Compound & Space group & System & Method & Remark & Result & experiment \\
\hline
MgLaZn2In & C2, monoclinic & - & MACE-MPA-0 (machine-learned potential) & - & Voigt–Reuss–Hill shear modulus 32.30 GPa; Young's modulus (Voigt–Reuss–Hill average) 81.82 GPa; frequency of the highest optical mode at Γ in the computed cell 241.3 cm⁻¹; energy difference ΔE with respect to the I-4m2 ordered configuration 16.79 meV per atom; Poisson's ratio (Hill) 0.267; longitudinal wave speed cL in a polycrystal 4.146 km/s & - \\
NiPbH6 & R-3m, rhombohedral & (10-10) plane strained biaxially by -2.4% & HSE06 hybrid DFT & - & c-axis length 11.54 Å; density 6.391 g/cm³; average nearest-neighbour interatomic distance 1.615 Å; minimum first-shell coordination distance d_min of Ni 1.486 Å; distance from Ni to its farthest first-shell neighbor 1.486 Å; out-of-plane strain normal to (10-10) 1.623 % & - \\
Sr2AsCl & R-3m, rhombohedral & - & HSE06 hybrid DFT & - & bulk elastic modulus 29 GPa & - \\
zircon GdVO4 & - & uniaxial strain ε = -2.4% along [001] & r2SCAN meta-GGA & - & net spin moment 1.17 μB/atom & - \\
V4Mo3Ru & P4/mmm, tetragonal & - & TPSS & - & N(E) within ~0.2 eV of EF 0.628 states/eV per atom & - \\
3R-AgInO2 & - & +2.4% shear deformation between [11-20] and [0001] & HSE06 hybrid DFT & - & calculated bandgap 1.62 eV & unstrained AgInO2 (3-layer polytype, R-3m): band gap = 2.1 eV (powder, diffuse reflectance) \\
TaTi3P2 & I4mm & - & HSE06 hybrid DFT & without LO-TO splitting & highest-frequency Γ mode without LO–TO splitting 437 cm⁻¹ & - \\
Hg3Zn2S5 & R3m, rhombohedral & (11-20) plane strained biaxially by -1% & HSE06 hybrid DFT & - & average volume per atom 23.3 Å³ per atom & - \\
Cs2ScCl5 & P4/mmm, tetragonal & - & BLYP & - & enthalpy of formation -2.23 eV atom⁻¹ & - \\
Sn2N2Se & P63/mmc, hexagonal & - & SevenNet-l3i5 (machine-learned potential) & - & enthalpy of formation 0.24 eV atom⁻¹ & - \\
C4H9PO4S & Pc, monoclinic & - & DD-r²SCANH & - & calculated minimum direct band gap 7.641 eV & - \\
Co3AgAl4 & P3m1 & on the lattice of Co3CuAl4 & r2SCAN meta-GGA & - & N(E) within ~0.2 eV of EF 0.461 states/eV per atom; spin polarisation in the vicinity of the Fermi level -35.52 %; largest single-site spin moment (m_max) 1.798 μB & - \\
MnFe3N4 & Pmm2 & - & MACE-MPA-0 (machine-learned potential) & - & energy difference ΔE with respect to the I-42m ordered configuration -7.834 meV per atom & - \\
body-centered cubic Ag & - & uniaxial strain ε = +3.6% along [001] & r2SCAN meta-GGA & doubtful & strain energy -4.497 meV per atom & - \\
NiAgAl3 & Cm, monoclinic & - & PET-OMat-S (machine-learned potential) & - & enthalpy of formation -0.21 eV atom⁻¹ & - \\
NaLiMgZrSe4 & P2/m & -1.5% uniaxial strain along [100], other dimensions held & HSE06 hybrid DFT & - & effective mass of electrons 0.47 m₀ & - \\
GaAlBAs3 & Cm & - & M06-SX & - & calculated bandgap 1.43 eV & - \\
Hf9Ni11 & I4/m, tetragonal & at 6 gigapascals & r2SCAN meta-GGA & - & N(E) within ~0.4 eV of EF 0.599 states/eV per atom & - \\
Rh3Ni & P63/mmc, hexagonal & - & DFT (PBEsol) & - & density 11.81 g/cm³; average nearest-neighbour interatomic distance 2.608 Å; a 5.286 Å; c-axis length 4.269 Å; ⟨d⟩ from the Ni site to its 12 NNs 2.628 Å & - \\
Fe3Al & Fm-3m, cubic & - & HSE06 hybrid DFT & - & N(E) within ~0.2 eV of EF 0.602 states/eV per atom; spin polarisation in the vicinity of the Fermi level -62.26 % & - \\
VRuPdSi3 & Pmm2, orthorhombic & - & HSE03 & - & calculated bandgap 0.00 eV & - \\
ThSnSe3 & P21/m, monoclinic & - & DFT (PBEsol) & - & calculated bandgap 0.80 eV & - \\
AgNi2SbTe4 & I-42m & - & DFT (PBEsol) & - & enthalpy of formation 0.00 eV atom⁻¹ & - \\
GaInCr2O8 & P-3m1 & - & SevenNet-l3i5 (machine-learned potential) & without LO-TO splitting & highest-frequency Γ mode without LO–TO splitting 989 cm⁻¹ & - \\
Ti2NbSnS8 & P2/m, monoclinic & - & optB88-vdW & - & N(E) within ~0.4 eV of EF 0.347 states/eV per atom & - \\
NbSiSe & P4/nmm, tetragonal & (001) plane strained biaxially by -1.6% & rSCAN & - & N(E) within ~0.2 eV of EF 0.393 states/eV per atom & - \\
C14H20CuF12N2O2 & P2/c, monoclinic & at 1.5 gigapascals & r²SCAN+D3(BJ) & - & lowest q = 0 optical phonon frequency ν_opt (minus sign if imaginary) 37.90 cm⁻¹ & - \\
Cu3CS4 & I-42m & - & HSE06 hybrid DFT & - & average volume per atom 15.6 Å³ per atom & - \\
NbW5Mo & Fmm2, orthorhombic & (010) plane strained biaxially by +2% & HSE03 & - & calculated bandgap 0.00 eV & - \\
Nb4Mo2Si3Ge & Immm, orthorhombic & - & r2SCAN meta-GGA & - & N(E) within ~0.4 eV of EF 0.584 states/eV per atom; energy difference ΔE with respect to the Amm2 ordered configuration -0.979 meV per atom & - \\
BaMgF4 & Cmcm & +2% uniaxial strain along [010] & DFT (PBEsol) & - & average volume per atom 14.4 Å³ per atom & unstrained BaMgF4 (Cmc21): volume = 14.44 Å³/atom (100 K, diffraction) \\
Cu2Al & I4/mmm, tetragonal & lattice fixed to that of Ni2Al & WC & - & calculated bandgap 0.00 eV & - \\